Computed values

GGA-PBEsol gives Mg6S5Se (space group P3m1, no. 156) a unit-cell edge length a of 4.033 Å and a unit-cell edge length c of 19.68 Å.
GGA-PBEsol predicts that Cu substituting for Cd in CdSnO3 (space group Pnma) (1 in 8) has a unit-cell edge length a of 5.607 Å, a unit-cell parameter b of 7.887 Å, a unit-cell edge length c of 5.482 Å, an average bond length at the dopant site (8 nearest neighbors) of 2.594 Å and a change in average atomic volume of -0.619 %.
When Sb2S3 (Pnma) is measured, a = 11.32, b = 3.833, c = 11.233 Å (diffraction, on the paper's own axes) and the density is 4.64 g/cm³ (black, 298 K). PBE+D3(BJ) predicts that Sb2S3 (space group Pnma) has a unit-cell edge length a of 11.16 Å, a unit-cell parameter b of 3.841 Å, a unit-cell edge length c of 10.91 Å, a ρ of 4.821 g/cm³, a mean nearest-neighbor separation of 2.545 Å and an average interlayer distance d of 5.582 Å.
r²SCAN gives Hf3TaNb2N6 (space group P3m1) a unit-cell edge length a of 3.049 Å and a unit-cell edge length c of 16.54 Å.
GGA-PBEsol predicts that Ca incorporated on the Na sublattice (CaNa) in NaBaSrO6Cl (space group F-43m, no. 216) (1-in-4 replacement) has a unit-cell edge length a of 7.940 Å, an average bond length at the dopant site (6 nearest neighbors) of 2.230 Å and a change in average atomic volume of 1.757 %.
GGA-PBEsol predicts that YScFe4 (space group F-43m, no. 216) has a unit-cell edge length a of 6.982 Å.
GGA-PBE predicts that ordered TaSi0.5Ge0.5 (space group Imm2, no. 44) has a unit-cell edge length a of 3.231 Å, a unit-cell parameter b of 8.082 Å and a unit-cell edge length c of 5.077 Å.
GGA-PBEsol gives S incorporated on the Sb sublattice (SSb) (next to 3 Ge and 1 Hg) in HgGeSb2 (space group R3m, no. 160) (1-in-14 replacement) a unit-cell edge length a of 4.575 Å, a unit-cell edge length c of 21.62 Å, an average bond length at the dopant site (4 nearest neighbors) of 2.854 Å and a change in average atomic volume of -1.299 %.
In experiments on CsO4Cl (F-43m), a = 7.97 Å (cubic KClO4 type, form stable above about 220 C). In experiments on CsO4Cl (orthorhombic, Pnma), the density is 3.327 g/cm³ (277 K). r²SCAN predicts that cubic CsO4Cl (space group F-43m) has a unit-cell edge length a of 7.866 Å, a ρ of 3.171 g/cm³, a mean nearest-neighbor separation of 1.760 Å and a smallest interatomic separation of 1.449 Å.
GGA-PBE predicts that ordered GaP0.6As0.4 (space group R3m, no. 160) has a unit-cell edge length a of 3.960 Å, a unit-cell edge length c of 48.52 Å, a ρ of 4.472 g/cm³, a mean nearest-neighbor separation of 2.403 Å and a smallest interatomic separation of 2.384 Å.
GGA-PBE predicts that C substituting for N (site 3 of 6) in AlGaNP (space group Pm) (8.33% C) has a unit-cell edge length a of 6.079 Å, a unit-cell parameter b of 3.496 Å, a unit-cell edge length c of 17.73 Å, an average bond length at the dopant site (4 nearest neighbors) of 2.027 Å and a change in average atomic volume of -0.189 %.
GGA-PBEsol gives As incorporated on the S sublattice (AsS) in Zr2N2S (space group P63/mmc, no. 194) (1-in-6 replacement) a unit-cell edge length a of 3.593 Å, a unit-cell edge length c of 12.85 Å, an average bond length at the dopant site (12 nearest neighbors) of 2.996 Å and a change in average atomic volume of 1.072 %.
GGA-PBEsol gives Al incorporated on the Si sublattice (AlSi) in CuGa2SiN4 (space group P-6m2, no. 187) (1-in-4 replacement) a unit-cell edge length a of 3.201 Å, a unit-cell edge length c of 9.400 Å, an average bond length at the dopant site (5 nearest neighbors) of 1.985 Å and a change in average atomic volume of 1.321 %.
GGA-PBE gives TiVO3 (space group R3c) a unit-cell edge length a of 5.020 Å and a unit-cell edge length c of 14.20 Å.
GGA-PBEsol predicts that Al2CS (space group R3m, no. 160) has a unit-cell edge length a of 3.433 Å and a unit-cell edge length c of 18.04 Å.
Experiment gives Ru2P (Pnma) a = 5.902, b = 3.859, c = 6.896 Å (diffraction, on the paper's own axes) and a density of 9.855 g/cm³ (x-ray). GGA-PBEsol gives Ru2P (space group Pnma) a unit-cell edge length a of 5.826 Å, a unit-cell parameter b of 3.836 Å, a unit-cell edge length c of 6.928 Å, a ρ of 10.00 g/cm³, a mean nearest-neighbor separation of 2.271 Å and a smallest interatomic separation of 2.258 Å.
GGA-PBE predicts that P incorporated on the Ge sublattice (PGe) in Si2CGe (space group R3m, no. 160) (1-in-7 replacement) has a unit-cell edge length a of 3.442 Å, a unit-cell edge length c of 17.76 Å, an average bond length at the dopant site (4 nearest neighbors) of 2.254 Å and a change in average atomic volume of -0.539 %.
GGA-PBEsol gives Fe incorporated on the Co sublattice (FeCo) in Co3Si (space group P63/mmc, no. 194) (1-in-18 replacement) a unit-cell edge length a of 4.899 Å, a unit-cell edge length c of 3.909 Å, an average bond length at the dopant site (12 nearest neighbors) of 2.436 Å and a change in average atomic volume of 0.424 %.
GGA-PBE gives Cd incorporated on the Na sublattice (CdNa) in Na2HgO2 (space group I4/mmm, no. 139) (1-in-10 replacement) a unit-cell edge length a of 3.450 Å, a unit-cell edge length c of 13.70 Å, an average bond length at the dopant site (5 nearest neighbors) of 2.357 Å and a change in average atomic volume of 0.394 %.
GGA-PBE predicts that InAlAsSb (space group R3m) has a unit-cell edge length a of 4.364 Å, a unit-cell edge length c of 21.63 Å, a ρ of 4.728 g/cm³, a mean nearest-neighbor separation of 2.646 Å and a smallest interatomic separation of 2.611 Å.
In experiments on CdF2 (Fm-3m), a = 5.388 Å (cubic). GGA-PBE predicts that cubic CdF2 has a unit-cell edge length a of 5.489 Å.
Experimentally, Ge2N2O (Cmc21) has a = 9.312, b = 5.755, c = 5.105 Å (diffraction, on the paper's own axes). GGA-PBEsol predicts that Ge2N2O (space group Cmc21, no. 36) has a unit-cell edge length a of 9.344 Å, a unit-cell parameter b of 5.783 Å, a unit-cell edge length c of 5.127 Å, a ρ of 4.539 g/cm³, a mean nearest-neighbor separation of 1.790 Å and a Ge–neighbour distance averaged over the 4 closest atoms of 1.816 Å.
r²SCAN gives Li substituting for Mg in eta-MgZn2 (space group P63/mmc) (8.33% Li) a unit-cell edge length a of 5.139 Å, a unit-cell edge length c of 8.372 Å, an average bond length at the dopant site (16 nearest neighbors) of 3.023 Å and a change in average atomic volume of -0.525 %.
r²SCAN+D3(BJ) gives Bi incorporated on the W sublattice (BiW) (next to 6 Te) in WSeTe (space group P-6m2, no. 187) (1-in-8 replacement) a unit-cell edge length a of 3.428 Å, a unit-cell edge length c of 14.40 Å, an average bond length at the dopant site (6 nearest neighbors) of 3.026 Å and a change in average atomic volume of 6.249 %.
r²SCAN predicts that Cl incorporated on the S sublattice (ClS) (site 4 of 8) in ordered Cd0.375Zn0.625S (space group P3m1, no. 156) (Cl doping level: 12.5%) has a unit-cell edge length a of 3.946 Å, a unit-cell edge length c of 26.76 Å, an average bond length at the dopant site (4 nearest neighbors) of 2.656 Å and a change in average atomic volume of 4.120 %.
GGA-PBE predicts that Bi incorporated on the Co sublattice (BiCo) in CoCl2 (space group I-42d, no. 122) (1-in-10 replacement) has a unit-cell edge length a of 5.812 Å, a unit-cell edge length c of 10.30 Å, an average bond length at the dopant site (4 nearest neighbors) of 2.652 Å and a change in average atomic volume of 4.347 %.
r²SCAN predicts that P incorporated on the N sublattice (PN) (site 4 of 6) in In2GaAl3N6 (space group P3m1, no. 156) (1-in-18 replacement) has a unit-cell edge length a of 3.295 Å, a unit-cell edge length c of 16.20 Å, an average bond length at the dopant site (4 nearest neighbors) of 2.272 Å and a change in average atomic volume of 3.824 %.
GGA-PBE gives Ge substituting for Al in InAlO3 (space group P63/mmc) (1 in 6) a unit-cell edge length a of 3.317 Å, a unit-cell edge length c of 12.06 Å, an average bond length at the dopant site (5 nearest neighbors) of 1.957 Å and a change in average atomic volume of 2.280 %.
PBE+D3(BJ) gives Sn3S5Se (space group P3m1, no. 156) a unit-cell edge length a of 3.693 Å and a unit-cell edge length c of 17.47 Å.
r²SCAN gives Cd incorporated on the Al sublattice (CdAl) in NbWAlC (space group P63mc, no. 186) (1-in-8 replacement) a unit-cell edge length a of 3.066 Å, a unit-cell edge length c of 13.76 Å, an average bond length at the dopant site (12 nearest neighbors) of 2.979 Å and a change in average atomic volume of 1.395 %.
r²SCAN gives In incorporated on the Si sublattice (InSi) in α-ThSi2-type LaSi2 (1-in-20 replacement) a unit-cell edge length a of 4.386 Å, a unit-cell edge length c of 13.87 Å, an average bond length at the dopant site (3 nearest neighbors) of 2.566 Å and a change in average atomic volume of 1.757 %.
LDA predicts that Cd incorporated on the Cu sublattice (CdCu) (site 4 of 4) in PdCu7 (space group Pmmm, no. 47) (Cd doping level: 14.3%) has a unit-cell edge length a of 2.701 Å, a unit-cell parameter b of 5.345 Å, a unit-cell edge length c of 6.838 Å, an average bond length at the dopant site (12 nearest neighbors) of 2.687 Å and a change in average atomic volume of 8.034 %.